Computed values

Task: estimate the DFT-LDA result for ordered Ga0.5Al0.5N [R3m, #160] ((0001) in-plane biaxial strain of +3%).
Answer: atomic volume 11.2 A^3/atom

Task: estimate the PET-OMat-S (machine-learned potential) result for ordered Si0.5Ge0.2Sn0.3 [R3m, #160] (at a pressure of 3 GPa).
Answer: atomic volume 24.1 A^3/atom

Q: What does r²SCAN give for ordered SnS0.25Se0.25Te0.5 [Pm, #6] (keeping the Ge4SSeTe2 lattice) (remark: doubtful)?
A: The average DOS within approximately ±0.2 eV of the Fermi level is 0.041 states/eV per atom.

Q: What does r²SCAN give for Pb2ScNbO6 [Pmm2, #25]?
A: The E_form is -2.55 eV/atom.

Q: What does DFT-LDA give for TiNbN2 [P4/mmm, #123] (remark: doubtful: it includes the strain energy of another functional's geometry)?
A: The energy relative to the P-6m2 phase is -78.45 meV per atom.

Task: estimate the PET-OMat-S (machine-learned potential) result for ScBi2FeO6 [R3, #146].
Answer: atomic volume 13.5 A^3/atom

Q: What does r²SCAN give for half-Heusler TaFeSb?
A: The stiffness matrix element C44 is 82.64 GPa, the Poisson's ratio (Voigt–Reuss–Hill average) is 0.280, the longitudinal sound velocity v_l (polycrystalline) is 5.281 km s⁻¹, the polycrystalline shear wave velocity is 2.921 km s⁻¹ and the θ_D from elastic constants is 374.9 K.

Q: What does GGA-PBEsol give for Au [Fm-3m, #225] (remark: doubtful)?
A: The bulk elastic modulus is 175 GPa.
In the lab, it shows a bulk modulus of 173 GPa.

Q: What does rev-vdW-DF2 give for ZrPtS4 [P2/m, #10] (remark: doubtful: it includes the strain energy of another functional's geometry)?
A: The E_form is -1.08 eV/atom.

Q: What does HSE give for CuAuRe2O8 [I-4, #82]?
A: The calculated energy gap is 1.89 eV.

Q: What does r²SCAN give for Zr2TaC3 [I4/mmm]?
A: The average DOS within approximately ±0.2 eV of the Fermi level is 0.219 states/eV per atom.

Q: What does r²SCAN give for LiBr [Fm-3m, #225] (keeping the LiCl lattice)?
A: The calculated direct gap E_g,dir is 6.937 eV.
When unstrained LiBr (rock salt, Fm-3m) is measured, the band gap is 7.6 eV (mostly low-temperature values).

Q: What does PBEsol+U give for HfSi3O8 [C2] (on the lattice of GeSi3O8)?
A: The m_e* is 0.55 m_e.

Task: estimate the GGA-PBEsol result for AgAuSe [Fddd, #70].
Answer: average DOS within approximately ±0.4 eV of the Fermi level 0.060 states/eV per atom

Q: What does GGA-PBEsol give for NbTi3O8 [Pmm2]?
A: The atomic volume is 17.3 A^3/atom.

Task: estimate the SevenNet-l3i5 (machine-learned potential) result for CaAl2TiO6 [I-42m, #121] (remark: without LO-TO splitting).
Answer: top zone-centre optical mode 850 cm^-1

Q: What does r2SCAN+D3(BJ) give for ordered W0.5Mo0.5SSe [Cm, #8] ((100) in-plane biaxial strain of +0.75%)?
A: The distance from S to its farthest first-shell neighbor is 2.421 angstrom and the (100) out-of-plane strain is -0.430 %.

Q: What does r²SCAN give for MnZn4 [Im-3m] (remark: not the ground state; doubtful)?
A: The average DOS within approximately ±0.4 eV of the Fermi level is 0.664 states/eV per atom.

Task: estimate the DFT-LDA result for Si2GeSn [P-4m2] (+2% biaxial strain in the (001) plane) (remark: without LO-TO splitting).
Answer: top zone-centre optical mode 367 cm^-1

Q: What does PBE+D3 give for 21R-SiC [R3m] (+1.5% uniaxial strain along [0001])?
A: The calculated direct gap E_g,dir is 3.187 eV.
In experiments on unstrained SiC (cubic, F-43m), the smallest direct gap is 6.0 eV (300 K).

Task: estimate the GGA-PBEsol result for InNaO [P4/mmm, #123].
Answer: softest optical mode frequency at q = 0 (negative if unstable) 91.79 cm^-1

Task: estimate the GGA-PBEsol result for ThPt2Si2 [P4/nmm, #129] (under biaxial strain of -3% in the (001) plane, other dimensions fixed).
Answer: average DOS within approximately ±0.2 eV of the Fermi level 0.339 states/eV per atom, E(ε) − E(0) 42.85 meV per atom and half-trace of the in-plane stress tensor (compression negative) -13.94 GPa

Q: What does GFN1-xTB (tight binding) give for diamond-cubic Ge [Fd-3m]?
A: The G_H is 34.10 GPa and the aggregate Young's modulus Y (VRH) is 87.93 GPa.
Experiment gives Ge (Fd-3m) a shear modulus of 54.5 GPa (isotropic aggregate from single-crystal elastic data) and a Young's modulus of 131.6 GPa (isotropic aggregate from single-crystal data).

Q: What does PBE+U give for Sr2CoB2O6 [P2_1/c, #14]?
A: The atomic volume is 13.0 A^3/atom.

Q: What does DFT-LDA give for AgAuBr2 [P3m1, #156] (at a pressure of 1 GPa) (remark: doubtful: the gap is so narrow that the bands may be crossed or inverted)?
A: The calculated direct gap E_g,dir is 0.129 eV.

Q: What does vdW-DF-cx give for SrTl [Pm-3m, #221]?
A: The atomic volume is 32.9 A^3/atom.
Measurements on it find a volume of 32.58 Å³/atom (diffraction).

Task: estimate the GGA-PBE result for InSbTe3 [Cc, #9].
Answer: ρ_calc 5.338 g/cm3, mean NN distance 2.839 angstrom, a 12.00 angstrom, unit-cell edge length b 8.165 angstrom, cell length c 8.127 angstrom and lattice angle β of the conventional cell 104.6 °

Task: estimate the vdW-DF-cx result for 1T-VTe2 [P-3m1].
Answer: net magnetic moment μ 0.24 μ_B/atom

Q: What does WC give for a sheet of MnCl2?
A: The net magnetic moment μ is 1.67 μ_B/atom.

Q: What does GFN1-xTB (tight binding) give for ordered Ge0.25Si0.75 [R3m, #160]?
A: The atomic volume is 22.5 A^3/atom.

Task: estimate the PBE+D3(BJ) result for TiVI6 [P-31m].
Answer: a 6.966 angstrom, cell length c 6.472 angstrom, ρ_calc 5.252 g/cm3, mean NN distance 2.755 angstrom, d_min(I–first shell) 2.754 angstrom and distance from I to its farthest first-shell neighbor 2.756 angstrom

Q: What does PBE+U give for BaMn2Sb2O8 [R-3]?
A: The E_form is -2.08 eV/atom.